DFT results

Compound & Space group & System & Method & Remark & Result & measured \\
\hline
CdI2-type titanium ditelluride & - & - & SCAN+rVV10 & - & volume per atom 27 Å3/atom & volume = 26.76 Å³/atom (diffraction) \\
Na2YScSe2S2 & P2/m & - & r2SCAN+D3(BJ) & doubtful: it includes the strain energy of another functional's geometry & ΔH_f -2.1 eV per atom & - \\
MgZn3Se3Te & Amm2 & - & r2SCAN+D3(BJ) & - & theoretical band gap 1.7 eV & - \\
Mg2ScSn & P4/mmm & at 6 GPa & r2SCAN & - & theoretical band gap 0.0 eV & - \\
CdSn3TeSSe2 & Amm2 & same cell size and shape as CdZn3TeSSe2 & PBEsol & - & lowest optical phonon frequency at Γ (imaginary shown as negative) -84.34 1/cm & - \\
B3Al3P2Sb4 & P3m1 & - & r2SCAN & without LO-TO splitting & highest optical phonon frequency at Γ 810 1/cm & - \\
Pd9AlIn2 & Immm & - & r2SCAN-L & - & DOS within ~0.4 eV of E_F 0.492 states/eV per atom; mixing energy relative to Pd3In and Pd3Al in the I4/mmm structure -0.051 meV/atom & - \\
Mo2CrMn3 & R-3m & +1% (0001) biaxial strain & r2SCAN & - & relative change in the (0001) interplanar spacing -0.972 % & - \\
In3PAs2 & P3m1 & - & r2SCAN & - & calculated density 5.275 g/cm^3; mean distance to the closest neighbouring atom 2.600 Å; lattice parameter a 4.271 Å; length of lattice vector c 10.47 Å; mean bond length between the As site and its 4 nearest neighbours 2.631 Å & - \\
Mg2PtPd & Cmmm & - & HSE06 & - & volume per atom 16 Å3/atom & - \\
SnZr3SeTe7 & Pm & - & rVV10 & - & lowest optical phonon frequency at Γ (imaginary shown as negative) 19.70 1/cm & - \\
AgLiHgSiTe4 & I-4 & - & PBEsol & - & K_0 37 GPa & - \\
Al6P2AsSb3 & P3m1 & - & PBEsol & - & stiffness matrix element C33 129.0 GPa; stiffness matrix element C44 29.39 GPa; VRH Poisson's ratio 0.274; hardness (Vickers, empirical estimate) 5.176 GPa; polycrystalline P-wave velocity 5.474 km s⁻¹; polycrystalline transverse sound velocity 3.055 km s⁻¹ & - \\
Nb4CoIr3 & I4/mmm & - & PBEsol & - & K_0 267 GPa & - \\
ordered Ga0.25Al0.75N & Amm2 & -1% [100] uniaxial strain & PET-MAD-S 1.6+D3(BJ) (machine-learned potential) & - & volume per atom 11 Å3/atom & - \\
GeSiC & Imm2 & uniaxially strained by +3% along [100], zero transverse strain & WC & - & theoretical band gap 0.0 eV & - \\